First-principles data

Yb3AuIn3Ge2 (space group P-62m), (10-10) surface, 12.6 Å film | GAM (remark: doubtful: it includes the strain energy of another functional's geometry) | surface energy 0.65 J/m2
Ca3Zn2Si4 (space group #12) | r2SCAN | volume 20.9 Å³/atom
InGaAsSb (space group #8), point defect Te_Sb (next to 2 Ga and 2 In), dopant: Te, 16.7% | HSE06 | computed gap between filled and empty levels 0.000 eV
Li2PdBr6 (space group P-31m), neutral Li interstitial, 27-atom cell | r2SCAN+D3(BJ) | net spin moment of the cell 1 μB | largest spin moment on one atom 0.174 μB
SrLaPd2As2 (space group #44) | r2SCAN (remark: doubtful) | energy of mixing from LaPdAs and SrPdAs in the P63/mmc structure -10.28 meV/atom
Co3B2O6 (space group Pnnm), Fe substituting for Co (site 1 of 2), 1 in 12 | SOGGA11 (remark: not the ground state; doubtful: it includes the strain energy of another functional's geometry) | substitution energy -0.57 eV
Mn3Fe5 (space group #166) | PBEsol (remark: not the ground state; doubtful) | volume 10.1 Å³/atom
trigonal Na3InCl6 (space group #163), point defect S_Cl, 1-in-24 replacement | PBEsol | substitution energy 2.98 eV
Hf4InC2Sb, (11-20) slab, ca. 8 Å thick, in the ordered crystal's own setting | r2SCAN | density of states within about 0.2 eV of the Fermi level 0.482 states/eV per atom
TiPtS3Se (space group #8), point defect V_S^0 (site 2 of 3), 36-atom supercell, referenced to the pure elements | r2SCAN+D3(BJ) | defect formation energy 1.88 eV
KCuSe (space group P63/mmc), (11-20) surface, 6.2 Å film | HSE06 | surface energy 0.33 J/m2
Rb2AuBi (space group Cmcm), Ba substituting for Rb, 1 in 16 | HSE06 | computed widest gap near the Fermi level 1.200 eV | computed gap between filled and empty levels 0.000 eV
TiPdPb (space group #216), point defect Pb_Pd^0, 24-atom supercell | PBEsol+DMFT | largest lasting moment of a d shell in the paramagnet 0.412 μB | largest instantaneous moment of a d shell 1.684 μB
Mg3HfTi2Pd6 (space group #65) | optB86b-vdW (remark: doubtful: it includes the strain energy of another functional's geometry) | energy of mixing from MgHfPd2 and MgTiPd2 in the P4/mmm structure 4.563 meV/atom
CdHg2ZnS4 (space group I-42m) | HSE06 | computed widest gap near the Fermi level 1.373 eV | computed gap between filled and empty levels 1.373 eV
NaCl-type americium monophosphide(001) surface, film thickness 11.3 Å | PBEsol+SOC | work function 3.65 eV
TiNbMo2Al12 (space group #139), point defect Nb_Al^0 (next to 8 Al, 2 Mo, 1 Nb and 1 Ti), 32-atom supercell, referenced to the pure elements | PET-OMat-S (machine-learned potential) | defect formation energy 1.12 eV
Cu3SbSe4 (space group #215) | TASK | density of states within about 0.4 eV of the Fermi level 0.373 states/eV per atom
VPd12Ag3 (space group P4/mmm) | PBEsol | density of states within about 0.4 eV of the Fermi level 0.992 states/eV per atom
VAu3(100) surface (space group #129), film thickness 9.3 Å | BEEF-vdW | computed band gap 0.00 eV
Ca2Cu4ZnGe3 (space group #115), point defect C_i^0, 30-atom supercell, referenced to the pure elements | vdW-DF2 (remark: doubtful: it includes the strain energy of another functional's geometry) | defect formation energy 3.15 eV
PtPdAg14 (space group #38), point defect V_Ag^0 (site 5 of 7), 32-atom supercell | r2SCAN | density of states within about 0.4 eV of the Fermi level 0.297 states/eV per atom
Hf5Zn (space group #123) | r2SCAN | density of states within about 0.2 eV of the Fermi level 1.064 states/eV per atom
CaMgIn(100) surface (space group #129), film thickness 17.8 Å | HISS (remark: doubtful: it includes the strain energy of another functional's geometry) | surface energy 0.77 J/m2
rutile VO2 (space group P42/mnm) | r2SCAN | volume 9.7 Å³/atom; vs experimental value: volume 9.77 Å³/atom (diffraction)
Mo2AlC(11-20) surface (space group #160), film thickness 4.5 Å | HSE06 (remark: doubtful: it includes the strain energy of another functional's geometry) | surface energy 2.61 J/m2
Ga2TeS5 (space group P1) | TPSSh | computed band gap 2.42 eV
CaTlSBr (space group #160) | r2SCAN+rVV10 | volume 29.1 Å³/atom
Sn2Ge6SeTe7 (space group #1), point defect As_Te (site 3 of 7), 1-in-14 replacement | PBEsol | lattice constant a 4.152 Å | lattice constant b 7.423 Å | lattice constant c 13.86 Å | mean distance from the doped site to its 6 nearest neighbours 2.836 Å | change in volume per atom -2.410 %
RbKPtTe2 (space group #44) | HISS (remark: doubtful) | mean electron mass 0.40 m_e
LiBaBi (space group #129), point defect V_Li^0, 24-atom supercell | GAM | computed gap between filled and empty levels 0.000 eV
HfFe2Ge (space group #225), point defect V_Ge^0, 32-atom supercell, referenced to the pure elements | r2SCAN (remark: doubtful: the run may have ended in a false, metastable or unconverged electronic or spin state) | defect formation energy 6.36 eV